Computed values

compound & space group & system & functional & remark & result & experimental value \\
\hline
monoclinic W4MoNbCN5 & Pm & - & r²SCAN & - & energy of formation -0.44 eV per atom & - \\
HfFe2Al & Fm-3m & -2% uniaxial strain along [110] & HSE06 & - & net moment 0.25 μB per atom & - \\
monoclinic HgLi2SiSe3Te & Cm & - & HSE06 & - & calculated smallest direct gap 1.968 eV & - \\
CeCoSb2 & P4/nmm & +1.6% biaxial strain in the (110) plane & PBEsol & - & net moment 0.19 μB per atom & - \\
tetragonal Sn2Ag3Sb & P4/mmm & - & PET-OMat-S (machine-learned potential) & - & volume 22.6 Å³ per atom & - \\
tetragonal RuCaO4 & I41/amd & - & PBEsol+DMFT & - & calculated band gap 0.24 eV & - \\
hexagonal BeSe & P63/mmc & - & HSE06 & - & calculated band gap 1.06 eV & BeSe (adamantine, F-43m): band gap 4.3 eV (300 K) \\
Ba3Mg2Cu2As4 & P-3m1 & - & PBEsol & - & onset of strong absorption (10 per μm) 1.463 eV; reflectance at 589 nm 42.39 %; refractive index at 589 nm 3.579; extinction coefficient at 589 nm 1.970; refractive index at 193 nm 1.179; extinction coefficient at 193 nm 1.968 & - \\
orthorhombic GaAl2P3 & Immm & - & r²SCAN & - & density of states within about 0.2 eV of the Fermi level 0.396 states/eV per atom & - \\
tetragonal BiSn3Cu4Ba2 & P-4m2 & -1% biaxial strain in the (100) plane & r²SCAN & - & lattice constant c 10.77 Å; density 7.623 g/cm³; mean distance to the nearest neighbour 2.837 Å; shortest distance from Ba to its first shell of neighbours 3.461 Å; longest distance from Ba to its first shell of neighbours 3.837 Å; strain normal to the (100) plane 0.934 % & - \\
tetragonal NiPt5 & P4/mmm & spins alternating (001) planes & HISS & - & density of states within about 0.4 eV of the Fermi level 0.460 states/eV per atom; spin polarisation near the Fermi level -39.75 %; largest spin moment on one atom 1.421 μB & - \\
HgSn4S2Te3 & I4/mmm & - & PET-OMat-S (machine-learned potential) & - & energy of formation -0.27 eV per atom & - \\
TlCrF6 & R-3 & +1.5% biaxial strain in the (0001) plane, other dimensions held & HSE06 & - & calculated band gap 3.27 eV & - \\
Cu3Al5 & C2/m & at 8 GPa & optB88-vdW & - & density of states within about 0.2 eV of the Fermi level 0.310 states/eV per atom & - \\
tetragonal Pb3Rh4HfLa2 & P-4m2 & - & PET-MAD-S 1.6 (machine-learned potential) & - & volume 22.7 Å³ per atom & - \\
antifluorite Mg2Si & - & - & optB88-vdW & without LO-TO splitting & top optical phonon 274 cm⁻¹ & highest zone-centre phonon 266.9 cm⁻¹ (300 K, infrared-active TO mode) \\
orthorhombic Al2Ti & Cmmm & at 1.5 GPa & EAM (force field) & - & volume 16.7 Å³ per atom & Al2Ti (Cmmm) at ambient pressure: volume 16.09 Å³/atom (diffraction) \\
monoclinic Cr5CsSe8 & C2/m & - & r²SCAN & - & net moment 1.07 μB per atom & - \\
tetragonal AlCo2Hf & P4/mmm & - & AM05+SOC & - & calculated band gap 0.00 eV & - \\
hexagonal ZrHfC2 & P63/mmc & - & PBEsol & - & density of states within about 0.4 eV of the Fermi level 0.180 states/eV per atom & - \\
orthorhombic Al4NiRu3 & Cmmm & +1.6% uniaxial strain along [001] & MACE-MPA-0 (machine-learned potential) & - & energy relative to the unstrained cell 2.953 meV/atom; uniaxial stress, positive in tension 4.335 GPa & - \\
rhombohedral NbAgO3 & R-3 & - & TASK & - & hole mass (harmonic mean over directions) 2.327 m_e & - \\
monoclinic In2Ru8Sc5Zr & P2/m & - & PBEsol & - & calculated band gap 0.00 eV & - \\
tetragonal PdZr & P4/nmm & on the lattice of NbPd & PBEsol & doubtful & mean Fermi velocity 3.706 10⁵ m/s & - \\
monoclinic LaAcBa2O4I2 & Pm & Amm2 order with 71% unlike pairs & HSE06 & - & lattice constant a 6.120 Å; lattice constant b 6.210 Å; lattice constant c 7.796 Å; density 5.838 g/cm³; mean distance to the nearest neighbour 2.682 Å & - \\
monoclinic HgSn4PbSe6 & P2/m & - & LAK & doubtful: it includes the strain energy of another functional's geometry & energy of formation -0.28 eV per atom & - \\
orthorhombic Al5GaIr6 & Cmmm & - & HSE06 & - & calculated band gap 0.00 eV & - \\
tetragonal AgY4Mg3 & P4/mmm & - & PET-OMat-S (machine-learned potential) & - & volume 26.5 Å³ per atom & - \\
orthorhombic AlLaO3 & Imma & on the lattice of LaVO3 & r²SCAN & - & calculated band gap 4.23 eV & unstrained AlLaO3 (amorphous): band gap 5.6 eV \\
monoclinic Ge2TeSe6 & C2/m & - & HSE06 & - & calculated band gap 0.00 eV & - \\
CrPt5 & P4/mmm & -1% biaxial strain in the (001) plane & vdW-DF2 & - & calculated band gap 0.00 eV & - \\
monoclinic PtIrRu4W2 & C2 & C2 order & PBEsol & - & density of states within about 0.4 eV of the Fermi level 0.552 states/eV per atom; energy relative to the Amm2 order -2.545 meV/atom & - \\